Hg3Zn7Si10As20 (space group C2) was studied in r²SCAN, where its calculated band gap equals 1.18 eV.

IrNi2 (space group Immm, #71) was studied in r²SCAN, where its largest local moment equals 0.86 μ_B, its volume magnetization μ_0M equals 0.79 T, its absolute value of the spin polarization at E_F equals 24 % and its min(E_non-FM) − E_FM equals 55 meV per magnetic atom.

In the lab, MgAl2O4 (spinel, Fd-3m) shows a static permittivity of 8.5. magnesium aluminate (space group Cmcm, #63) was studied in HSE, where its total (electronic + ionic) dielectric constant equals 14.3.

When As2Se3 (phase not stated) is measured, the smallest direct gap is 2.0 eV (single crystal, 300 K, optical absorption). Within G0W0 from r²SCAN, monoclinic arsenic triselenide (space group P2_1/c, #14) (start: r²SCAN) is found to have a smallest direct quasiparticle gap from G0W0 on top of r2SCAN of 2.70 eV and an offset of the smallest direct gap above the band gap in G0W0 starting from r2SCAN of 0.21 eV.

Within r²SCAN, CuHgLi3S8SiSnZn (space group P2, #3) is found to have a compression modulus of 51 GPa.

The (103) surface of Ca4GeTe2 (space group I-42d) was studied in r²SCAN+rVV10 (remark: may be polar), where its surface energy equals 0.72 J m⁻².

Ca3Co6La2 (space group R-3m, #166) was studied in GGA-PBEsol (remark: the magnetic order is undecided), where its largest local moment equals 0.93 μ_B, its volume magnetization μ_0M equals 0.00 T, its absolute value of the spin polarization at E_F equals 0.00 % and its min(E_non-FM) − E_FM equals -2 meV per magnetic atom.

Within PET-MAD, the (001) surface of MgNiPt4Zn4 (space group P-1) is found to have a non-dissociative H2 adsorption energy for structures optimised and evaluated with a machine-learning interatomic potential of -0.08 eV.

Experimentally, MoO2 (P21/c) has a volume of 10.96 Å³/atom (diffraction). molybdenum dioxide (space group P2_1, #4) was studied in r²SCAN, where its atomic volume equals 10.8 Å³/atom.

B33 NiZr was studied in r²SCAN, for its lowest face, where its E_surf equals 1.65 J m⁻² and its electron work function equals 3.64 eV.

Within r²SCAN+rVV10, B3ON2F (space group Cc) is found to have an atomic volume of 9.8 Å³/atom.

The (107) surface of Zn3Al6SiP4Se8 (space group I-42m) was studied in r²SCAN (remark: may be polar), where its surface energy equals 0.71 J m⁻².

B4KP5 (space group P222_1, #17) was studied in r²SCAN, where its atomic volume equals 14.2 Å³/atom.

Within r²SCAN, Ac2BaO4 (space group I-42d, #122) is found to have a ρ of 8.84 g cm⁻³ and a cohesion energy of 6.20 eV/atom.

Within r²SCAN, Al5Ba2MgSi2 (space group P-4m2, #115) is found to have a formation energy of -0.32 eV/atom.

thallium(I) selenide (space group P6_3/mmc, #194) was studied in r²SCAN+rVV10, where its energy of exfoliation equals 20.5 meV/Å² and its E_exf (no vdW term) equals 8.1 meV/Å².

K3TaSe4 (space group Ama2) was studied in r²SCAN+rVV10, where its calculated band gap equals 2.45 eV.

Within r²SCAN, NaHf2TaN4 (space group R-3m) is found to have a shear modulus of elasticity of 107 GPa and a modulus of elasticity in tension of 266 GPa.

Within GGA-PBEsol, TaFe2Be3 (space group P6/mmm) is found to have an atomic volume of 10.3 Å³/atom.

AuGe4Pt3ScTi3 (space group Pmm2, #25) was studied in r²SCAN, where its formation energy equals -0.90 eV/atom.

Within r²SCAN, Al2Fe9SiZr6 (space group P6_3/mcm, #193) is found to have a calculated band gap of 0.00 eV.

A neutral Ti monovacancy (V_Ti) in O25Ti12 (space group Cm, #8) (Ti-rich) was studied in r²SCAN, where its defect formation enthalpy ΔH_f equals 11.50 eV.

The (10-14) face of Ga4Ge2KPt (space group R-3m, #166) was studied in r²SCAN+rVV10, where its surface energy equals 0.77 J m⁻².

Experiment gives KSbF6 (cubic, Ia-3) a density of 3.457 g/cm³. potassium hexafluoroantimonate (space group P4_2/mcm, #132) was studied in r²SCAN, where its ρ equals 3.43 g cm⁻³, its decomposition energy (negative if stable) equals -241 meV per atom and its cohesion energy equals 3.82 eV/atom.

SrAs (space group Immm) was studied in r²SCAN, where its calculated band gap equals 0.11 eV.

Within HSE06 with spin-orbit coupling, In2S2Se (space group R-3m, #166) is found to have a difference between the direct and fundamental band gaps (HSE06+SOC) of 0.34 eV and a spin–orbit lowering of the HSE06 gap E_g of 0.02 eV.

BiNaSTe (space group P4/nmm, #129) was studied in HSE, where its calculated band gap equals 1.09 eV.

Be4C3Hf (space group R-3m, #166) was studied in r²SCAN, where its shear modulus of elasticity equals 220 GPa and its modulus of elasticity in tension equals 493 GPa.

Within r²SCAN, Cs2AgVS4 (space group Fddd) is found to have a formation energy of -1.17 eV/atom.

Within optB86b-vdW, I2Mo2Te (space group Cmcm, #63) is found to have a ρ of 6.44 g cm⁻³ and a decomposition energy (negative if stable) of 17 meV per atom.

Within r²SCAN, the (20-21) face of Au8InPd3 (space group P3m1, #156) is found to have a surface energy of 0.98 J m⁻².

Within r²SCAN, HfZrC2 (space group Fd-3m) is found to have a compression modulus of 238 GPa.